C₃Si₇ in R3m by PET-MAD-S 1.6 (machine-learned potential) -> average volume per atom 13 Å³ per atom
Mo₂S₃Te in P3m1, +0.5% uniaxial strain parallel to [112̄0] by rVV10 -> average volume per atom 20 Å³ per atom
In3As2Sb in P3m1 by PBEsol -> average volume per atom 30 Å³ per atom
HfSiO4 in P2 by PBEsol -> average volume per atom 15 Å³ per atom [experimental value: HfSiO4 (I41/amd): volume 10.73 Å³/atom (diffraction)]
TiVSi₄ in F222, (100) in-plane biaxial strain of -3.6% by PBE -> average volume per atom 13 Å³ per atom
KZnAs in P6₃/mmc by SevenNet-l3i5 (machine-learned potential) -> average volume per atom 28 Å³ per atom [experimental value: volume 26.43 Å³/atom (diffraction)]
S (sulphur) in P3₂21, -3% uniaxial strain parallel to [11̄00] by PBE+D3(BJ) -> average volume per atom 23 Å³ per atom [experimental value: unstrained S (Fddd): volume 25.52 Å³/atom (diffraction)]
rhombohedral lanthanum gallate in R3̄c by PBEsol -> average volume per atom 12 Å³ per atom [experimental value: volume 11.91 Å³/atom (diffraction)]
HfZr₃S₈ in P4̄m2, at 1.5 gigapascals by PET-MAD-S 1.6 (machine-learned potential) -> average volume per atom 21 Å³ per atom
Sn₂GeC in I2₁2₁2₁, (001) in-plane biaxial strain of +2.4% by PBEsol -> average volume per atom 21 Å³ per atom
SnCd3Hf4O12 in Im-3 by PBEsol -> average volume per atom 13 Å³ per atom
SrNi2As2 in I4/mmm by PBEsol -> average volume per atom 17 Å³ per atom